{"formula": "NdNiB5O10", "sg": "P21/c", "xc": "hybrid DFT (HSE06)", "remark": "4f levels left out", "calculated least direct gap [eV]": 5.36}
{"formula": "monoclinic RbLaMnWO6", "sg": "P2_1, monoclinic", "xc": "r²SCAN+U", "magnetic moment [μB per atom]": 0.00}
{"formula": "TiNb2N4", "sg": "Cmcm", "xc": "DFT (r2SCAN)", "surface energy of the lowest termination of the easiest face at the N-rich limit [J/m²]": 0.99, "work function of the lowest termination of the easiest face at the N-rich limit [eV]": 4.45}
{"formula": "hexagonal AuScO2", "sg": "P6_3/mmc, hexagonal", "xc": "a learned potential, harmonic, on a structure that the potential relaxed and DFT didn't", "lowest optical phonon at Γ (negative if imaginary) by a learned potential [cm⁻¹]": 45, "highest phonon at Γ without the LO shift by a learned potential [cm⁻¹]": 728, "lowest phonon among the waves that double the cell (negative if imaginary) by a learned potential [cm⁻¹]": 21, "most imaginary phonon (negative, or 0 if there is none) by a learned potential [cm⁻¹]": 0, "top of the phonon spectrum by a learned potential [cm⁻¹]": 737, "mean phonon frequency by a learned potential [cm⁻¹]": 328}
{"formula": "orthorhombic Cs2HfO3", "sg": "Cmcm, orthorhombic", "xc": "r²SCAN+rVV10", "shear modulus [GPa]": 23, "Young's modulus [GPa]": 60}
{"formula": "orthorhombic Ba2Ag3In2", "sg": "Cmcm, orthorhombic", "xc": "DFT (r2SCAN)", "density [g/cm³]": 6.80, "energy above competing phases [meV/atom]": 47, "cohesive energy [eV/atom]": 2.86, "states at Fermi level [per eV per atom]": 0.49}
{"formula": "MoNi9Zn2", "sg": "P4/mmm", "xc": "DFT (r2SCAN)", "remark": "the magnetic order is undecided", "largest atomic moment [μB]": 0.51, "magnetisation [T]": 0.00, "size of the spin polarisation at Fermi level [%]": 0.00, "lead of parallel spins over the best other order [meV per magnetic atom]": -1}
{"formula": "orthorhombic Sc2Te3", "sg": "Fddd, orthorhombic", "case": "tellurium-site vacancy", "xc": "a hydrogen-like model (on r²SCAN+rVV10's band mass)", "remark": "a hydrogen-like estimate", "distance of the anion vacancy's deepest level from a band edge, by HSE06 [eV]": 0.04, "defect's donor level by HSE06, below the conduction-band bottom [eV]": 0.01}
{"formula": "monoclinic InGa2P3", "sg": "Cc, monoclinic", "xc": "a search for surface states (r²SCAN)", "remark": "may differ on a face or cut of like energy", "calculated reach of empty surface states into the gap [eV]": 0.31, "calculated reach of filled surface states into the gap [eV]": 0.00, "calculated part of the gap that surface states fill [eV]": 0.31}
{"formula": "monoclinic MoSi2O6", "sg": "C2/c, monoclinic", "case": "neutral molybdenum-site vacancy, under molybdenum-rich conditions", "xc": "r²SCAN+U", "formation energy [eV]": 7.06}
{"formula": "ilmenite-type CuVO3", "sg": "R-3, rhombohedral", "case": "wavelength: 480", "xc": "HSE06 with independent particles", "absorption coefficient at 480 nm on HSE06's bands [per μm]": 53.99, "electronic permittivity by independent particles on HSE06's bands": 11.02}
{"formula": "monoclinic Lu7Y8ScO16(O2)8", "sg": "Cm, monoclinic", "xc": "DFT (r2SCAN)", "volume [Å³ per atom]": 12.4}
{"formula": "beta-Li3Sb(111) surface", "xc": "r²SCAN+rVV10", "surface energy [J/m²]": 0.58}
{"formula": "rhombohedral PdRhO2", "sg": "R-3m, rhombohedral", "xc": "DFT (r2SCAN)", "formation energy [eV per atom]": -0.75}
{"formula": "rhombohedral Sc4AgZn3(10-10) surface", "sg": "R-3m, rhombohedral", "xc": "DFT (r2SCAN)", "work function [eV]": 3.51}
{"formula": "rhombohedral Y3ZrO6(0001) surface", "sg": "R-3, rhombohedral", "xc": "band alignment in G0W0 (on r²SCAN's bands)", "remark": "about 0.4 eV less on a face of like energy; the crystal distorts in a learned potential", "ionisation energy by G0W0 [eV]": 3.78, "electron affinity by G0W0 at the most stable face [eV]": 2.87}
{"formula": "orthorhombic Ba(BF4)F", "sg": "Pmn2_1, orthorhombic", "xc": "r²SCAN+rVV10", "calculated band gap [eV]": 8.76}
{"formula": "orthorhombic TiGaSi(010) surface", "sg": "Cmcm, orthorhombic", "xc": "the study of adsorption in HSE06 (starting from r²SCAN's structures)", "adsorption energy of Cl by HSE06 [eV]": -1.81, "adsorption energy of OH by HSE06 [eV]": -1.28, "adsorption energy of Cl less that of OH by HSE06 [eV]": -0.532}
{"formula": "trigonal Sr3ZnTa2O9", "sg": "P-3m1, trigonal", "xc": "DFT (r2SCAN)", "volume [Å³ per atom]": 12.9}
{"formula": "trigonal YbAl2Ge2", "sg": "P-3m1, trigonal", "xc": "DFT (r2SCAN)", "shear modulus [GPa]": 44, "Young's modulus [GPa]": 109}
{"formula": "monoclinic LuP3O9", "sg": "Cc, monoclinic", "xc": "hybrid DFT (HSE06)", "calculated least direct gap [eV]": 7.66, "calculated band gap with spin-orbit coupling [eV]": 7.63}
{"formula": "orthorhombic KLuZnSe3", "sg": "Cmcm, orthorhombic", "xc": "DFT (r2SCAN)", "density [g/cm³]": 5.34, "energy above competing phases [meV/atom]": 14, "cohesive energy [eV/atom]": 3.97}
{"formula": "orthorhombic Pt15HfSe16", "sg": "Fmm2, orthorhombic", "xc": "DFT (r2SCAN)", "volume [Å³ per atom]": 21.9}
{"formula": "tetragonal Ba3In2O6", "sg": "I4/mmm, tetragonal", "xc": "DD-RSH-CAM with spin-orbit coupling", "calculated band gap [eV]": 3.10, "experiment": "band gap = 2.8 eV (tetragonal, powder)"}